First-principles data

- MnSTe in P-6m2: vdW-DF-C09 magnetic moment 0.4 μB/atom
- NaCl-type PSc: DFT (LDA) (remark: without LO-TO splitting) highest phonon wavenumber at q = 0 (without LO–TO splitting) 332 1/cm
- MgS3Zn2 in Imm2: DFT (LDA) (remark: without LO-TO splitting) highest phonon wavenumber at q = 0 (without LO–TO splitting) 373 1/cm
- GeHf in F-43m: HSE06@PBE calculated bandgap energy 0.6 eV; vs lab value: GeHf (Pnma): band gap = 0 eV (metallic, no gap)
- C2NbV in R-3m: DFT-PBE length of lattice vector a 3.075 Å, c-axis lattice parameter 14.89 Å, crystal density 6.859 g/cm3, average distance from each atom to its closest neighbor 2.146 Å
- GeSi5 in P3m1: HSE06@PBE calculated bandgap energy 0.9 eV
- Ge2O6ScTa in P4/mmm: DFT-PBE hole effective mass mh* harmonically averaged over directions 1.726 m_0
- 1T-HfSe2 in P-3m1, +0.75% shear strain between [11-20] and [0001]: PBE+D3(BJ) lowest Γ-point phonon frequency excluding acoustic modes (imaginary reported as negative) 96.77 1/cm
- GaS, nanosheet: optB88-vdW E_vac − E_CBM 4.1 eV
- BaBiLiO6Te in F-43m: DFT-PBE lowest Γ-point phonon frequency excluding acoustic modes (imaginary reported as negative) -230.8 1/cm
- fcc Au: DFT-PBEsol compression modulus 176 GPa; vs lab value: bulk modulus = 173 GPa (fcc)
- O4TaV in R-3m: DFT-PBE effective mass of electrons 0.80 m_0
- LaZn in Pm-3m: DFT-PBE single-crystal elastic constant C44 39.74 GPa, Poisson's ratio νH in the Hill approximation 0.265, longitudinal acoustic velocity (polycrystalline average) 3.611 km/s, transverse wave speed cT in a polycrystalline solid 2.042 km/s, θD from the mean sound velocity 226.7 K
- Mg2LaTe3F in P-6m2, +2.4% biaxial strain in the (0001) plane, other dimensions held: DFT-PBEsol lowest Γ-point phonon frequency excluding acoustic modes (imaginary reported as negative) 59.11 1/cm, mean high-frequency relative permittivity 8.625
- Al2B2O7Sr in R32: rSCAN ΔEf -3.1 eV per atom
- Ag3Zn in Pm-3m: PW91 near-Fermi-level density of states (DOS, window half-width ≈ 0.2 eV) 0.267 states/eV per atom, Fermi velocity averaged over the Fermi surface 12.40 10⁵ m/s